DFT results

RaHBr [No. 62] by hybrid DFT (HSE06) => theoretical band-gap energy 4.35 eV
HfZrSeS5 [Pm] by r2SCAN+rVV10 => theoretical band-gap energy 0.58 eV
Ba2NdSbO6 [No. 148] by hybrid DFT (HSE06) (remark: 4f levels left out) => theoretical band-gap energy 5.73 eV
gersdorffite (nickel arsenic sulfide) [No. 198] by DFT (r2SCAN) => theoretical band-gap energy 0.00 eV
Hg3Br2 [No. 12] by hybrid DFT (HSE06) => theoretical band-gap energy 1.95 eV
BiTaO4 [P2/c] by hybrid DFT (HSE06) => theoretical band-gap energy 3.94 eV; vs experiment: BiTaO4 (P-1): band gap 3.06 eV (powder, UV-vis diffuse reflectance)
SrAu2O4 [No. 88] by DFT (r2SCAN) => theoretical band-gap energy 1.95 eV
thallium(I) orthovanadate [No. 147] by r2SCAN+rVV10 => theoretical band-gap energy 2.85 eV